Simulation summary

## IrPtSi2 [Pmc21]
TM results
atomic volume: 14.4 A^3/atom

## PuCoC2 [Amm2]
GGA-PBEsol results
average DOS within approximately ±0.2 eV of the Fermi level: 1.765 states/eV per atom
mean carrier speed at the Fermi energy: 0.815 10⁵ m/s
spin polarisation in the vicinity of the Fermi level: 87.34 %
largest local spin magnetic moment μ_spin: 4.341 μ_B

## Na2PtC6N6 [P-31m], +1.5% biaxial strain in the (0001) plane
PET-OMAD-S (machine-learned potential) results
atomic volume: 17.6 A^3/atom

## MgLi2SiS2Se2 [C2, No. 5]
GGA-PBEsol results
bulk modulus: 42 GPa

## NiAgPd2In2 [P3m1, No. 156]
SCAN+rVV10 results
average DOS within approximately ±0.2 eV of the Fermi level: 0.419 states/eV per atom

## La3Au2Sn4 [C2/m, No. 12]
PET-OMAD-S (machine-learned potential) results
formation energy per atom: -0.80 eV/atom

## VPtSe2Te2 [P-3m1, No. 164]
r2SCAN+rVV10 results
bulk modulus: 44 GPa

## ZnSiPBi [Cc, No. 9]
HSE06 hybrid DFT results
theoretical band gap: 1.09 eV

## Pu3Si2 [P4/mbm]
rev-vdW-DF2+U results
net magnetization: 3.21 μ_B/atom

## GeSi5 [R32]
GGA-PBEsol results
atomic volume: 20.5 A^3/atom

## NbPt3 [Pmmn], -0.5% biaxial strain in the (001) plane
PET-OMAD-S (machine-learned potential) results
atomic volume: 15.3 A^3/atom
experimental value: unstrained NbPt3 (P21/m): volume = 15.35 Å³/atom (diffraction)

## MgVO3 [Cmcm], -1% biaxial strain in the (010) plane
r2SCAN meta-GGA results
cell parameter a: 5.195 Å
lattice parameter b: 10.20 Å
c lattice constant: 5.173 Å
ρ: 2.987 g/cm³
avg. NN distance rNN: 1.824 Å
shortest O–neighbor distance in the first coordination shell: 1.659 Å